Compound & Space group & Case & Functional & Remark & Result & measured \\
\hline
Ni$_2$PdPt & #12 & - & DFT-PBEsol & - & d$_{min}$(Pd–first shell) 2.594 Å; longest Pd–X distance (X = first-shell neighbor) 2.666 Å & - \\
ordered Sn$_{1.5}$Ge$_{1.5}$N$_4$ & #174 & +3% biaxial strain in the (0001) plane & DFT-PBE & - & lattice strain Δd/d$_0$ of the (0001) planes -1.014 % & - \\
IrPtW$_2$ & #25 & -0.75% biaxial strain in the (100) plane & DFT (LDA) & - & D(E) averaged from about 0.2 eV below to about 0.2 eV above E$_F$ 0.491 states/eV per atom; mean Fermi speed 5.217 10⁵ m/s & - \\
BN$_3$ScY & #6 & - & MACE-MPA-0 (machine-learned potential) & doubtful: it relaxed to a cell whose proportions differ from the given one's by over 8% & formation energy from the elements -1.1 eV atom⁻¹ & - \\
Al2TaNbS8 & C2 & +3% biaxial strain in the (001) plane & HSE06@PBE & - & calculated lowest direct bandgap 2.658 eV & - \\
ordered Zn$_{0.5}$Cd$_{0.5}$Rh$_2$O$_4$ & #216 & - & MACE-MPA-0 (machine-learned potential) & - & mean atomic volume 12 Å³/atom & - \\
Al$_2$Mg$_3$N$_4$ & #15 & -2.25% biaxial strain in the (010) plane, other dimensions held & DFT-PBEsol & - & mean NN distance 1.949 Å; d$_{min}$(N–first shell) 1.839 Å; longest N–X distance (X = first-shell neighbor) 2.279 Å & - \\
LiScF4 & R-3m & - & DFT-PBE & - & mean atomic volume 11 Å³/atom & - \\
ordered Sc$_{0.6}$In$_{0.2}$Al$_{0.2}$N & #160 & +3.6% biaxial strain in the (0001) plane & DFT (LDA) & - & mean atomic volume 11 Å³/atom & - \\
γ-Ge3N4 & Fd-3m & +1.5% biaxial strain in the (001) plane & PBE+D3(BJ) & - & strain energy 5.271 meV/atom; average in-plane stress (tensile positive) 5.480 GPa & - \\
Fe$_3$Ir & #65 & at 4 GPa & LDA (VWN) & - & magnetization M 2.0 μ_B/atom & - \\
Hf4Zr2NbN7 & C2/m & +1.5% uniaxial strain along [001] & MACE-MPA-0 (machine-learned potential) & - & strain energy 2.251 meV/atom; longitudinal stress in uniaxial tension (+) or compression (−) 4.038 GPa & - \\
wurtzite silicon carbide & - & -1.5% uniaxial strain along [11-20] & GFN1-xTB (tight binding) & - & hole effective mass (harmonic mean over directions) 1.057 mₑ; strain energy 2.849 meV/atom; longitudinal stress in uniaxial tension (+) or compression (−) -5.383 GPa & unstrained SiC (α, hexagonal, P63mc): hole mass = 1 m_e \\
alpha-titanium & - & - & DFT-PBE & - & D(E) averaged from about 0.2 eV below to about 0.2 eV above E$_F$ 1.079 states/eV per atom & - \\
As$_2$CeIn$_2$ & #164 & on the lattice of Li2CeAs2 & DFT-PBE & - & D(E) averaged from about 0.2 eV below to about 0.2 eV above E$_F$ 1.046 states/eV per atom & - \\
BGaN$_4$Sc$_2$ & #6 & - & DFT-PBE & - & conduction-band effective mass 0.82 mₑ & - \\
BiMg$_2$ & #191 & - & PBE+D3(BJ)+SOC & doubtful: it includes the strain energy of another functional's geometry & formation energy from the elements 0.1 eV atom⁻¹ & - \\
ordered Cd$_{0.5}$Zn$_{0.5}$S$_{0.5}$Se$_{0.5}$ & #25 & +1% biaxial strain in the (010) plane & SevenNet-l3i5 (machine-learned potential) & - & mean atomic volume 25 Å³/atom & - \\
F$_2$FeO$_2$Sb & #15 & +2% biaxial strain in the (100) plane & DFT (LDA) & doubtful & conduction-band effective mass 5.93 mₑ & - \\
ScZr$_3$ & #221 & - & MACE-MPA-0 (machine-learned potential) & - & bulk modulus 72 GPa & - \\
Al$_4$Ga$_4$N$_5$P$_3$ & #6 & -2.25% uniaxial strain along [001] & DFT-PBE & - & unit cell dimension a 4.853 Å; unit-cell parameter b 3.436 Å; unit-cell edge length c 13.66 Å; ρ 4.008 g/cm³; mean NN distance 1.999 Å; d$_{min}$(Ga–first shell) 1.970 Å & - \\
LiO$_4$V$_2$ & #227 & -1.5% uniaxial strain along [001] & DFT (LDA) & - & D(E) averaged from about 0.4 eV below to about 0.4 eV above E$_F$ 0.673 states/eV per atom; spin polarisation in the vicinity of the Fermi level 54.67 %; maximum spin magnetic moment on a single atom 0.975 μB & - \\
ordered CsCuCl$_{1.5}$Br$_{1.5}$ & #8 & - & DFT (LDA) & doubtful & magnetization M 0.0 μ_B/atom & - \\
W7Mo & P-4m2 & - & EAM (force field) & - & mean atomic volume 17 Å³/atom & - \\
O$_5$TiW & #31 & - & CHGNet 0.3.0 (machine-learned potential) & without LO-TO splitting & highest-frequency Γ mode without LO–TO splitting 879 1/cm & - \\
ordered Nb$_{0.8}$Ta$_{0.2}$N & #139 & - & DFT-PBE & - & D(E) averaged from about 0.2 eV below to about 0.2 eV above E$_F$ 0.494 states/eV per atom & - \\
Cr$_2$IP & #31 & +2% uniaxial strain along [001], other dimensions held & DFT (LDA) & - & D(E) averaged from about 0.2 eV below to about 0.2 eV above E$_F$ 0.664 states/eV per atom; maximum spin magnetic moment on a single atom 3.444 μB & - \\
zinc-blende gallium nitride & - & - & GFN1-xTB (tight binding) & - & VRH shear modulus G 54.43 GPa; Young's modulus (Voigt–Reuss–Hill average) 137.6 GPa; elastic tensor component C$_{11}$ 147.3 GPa; elastic tensor component C$_{12}$ 72.23 GPa; elastic tensor component C$_{44}$ 69.85 GPa; VRH Poisson's ratio 0.264 & C11 = 285 GPa (4.7 K, picosecond acoustics); GaN (F-43m): Young's modulus = 293 GPa (film, Berkovich nanoindentation), C12 = 149 GPa (film, 515 nm, 295 K, surface Brillouin scattering), C44 = 157.7 GPa (film, 515 nm, 295 K, surface Brillouin scattering); GaN (P63mc): shear modulus = 120 GPa (isotropic average); GaN (wurtzite, P63mc): Poisson's ratio = 0.23 \\
As$_8$BGa$_7$ & #6 & - & DFT (LDA) & doubtful: it includes the strain energy of another functional's geometry & formation energy from the elements -0.2 eV atom⁻¹ & - \\
B1 hafnium carbide & - & - & PET-MAD-S 1.6 (machine-learned potential) & - & mean atomic volume 13 Å³/atom & - \\
Ru3PtNi3Ge4 & P3m1 & -1.5% biaxial strain in the (0001) plane & RPBE & - & D(E) averaged from about 0.4 eV below to about 0.4 eV above E$_F$ 0.708 states/eV per atom & - \\
tsumgallite (GaHO$_2$) & - & - & DFT-PBEsol & - & conduction-band effective mass 0.29 mₑ & - \\